Simulation summary

crystal & space group & system & theory & remark & result & measured \\
\hline
hexagonal Mg$_{4}$PCl$_{5}$ & P$\bar{6}$2m & - & r2SCAN meta-GGA & - & minimum optical phonon frequency ω$_{min}$ at the Γ point (imaginary modes negative) 73.64 cm⁻¹ & - \\
orthorhombic Al2GaInP3As & Pmm2, no. 25 & - & GFN1-xTB (tight binding) & - & cell volume per atom 23 Å^3/atom & - \\
Ir3Cu5 & Cmm2 & - & DFT (PBEsol) & - & density of states within about 0.2 eV of the Fermi energy 0.701 states/eV per atom & - \\
CuTi & Cmcm & - & DFT (PBEsol) & - & E$_{form}$ 0.0 eV per atom & CuTi (P4/nmm): formation enthalpy -19.2 kJ/mol (powder, high-temperature calorimetry) \\
trigonal PtPb$_{2}$ & P$\bar{3}$m1 & - & DFT-LDA & - & minimum optical phonon frequency ω$_{min}$ at the Γ point (imaginary modes negative) 74.01 cm⁻¹ & - \\
monoclinic SbNbCl$_{8}$ & C2/m & at 2 GPa & PBE+D3(BJ) & - & a-axis lattice constant 10.56 Å; lattice parameter b 5.031 Å; length of lattice vector c 10.32 Å; density 3.420 g/cm^3; mean distance to the closest neighbouring atom 2.403 Å; minimum first-shell distance around Nb 2.285 Å & - \\
AgY2Ge2 & P4/mbm & -1% biaxial strain in the (100) plane & r2SCAN meta-GGA & doubtful: the average over energy may be far from the value at the Fermi level itself, and can even change the other way & density of states within about 0.2 eV of the Fermi energy 0.465 states/eV per atom & - \\
orthorhombic GaB$_{2}$N$_{3}$ & Cmcm & - & rev-vdW-DF2 & doubtful & directional harmonic mean hole mass ⟨1/m$_{h}$*⟩⁻¹ 0.814 m_e & - \\